DFT results

formula, space group, method, average volume per atom [Å³ per atom], expt.
L12 AuCu3, Pm-3m, EAM (force field), 13.0, volume = 13.08 Å³/atom (diffraction)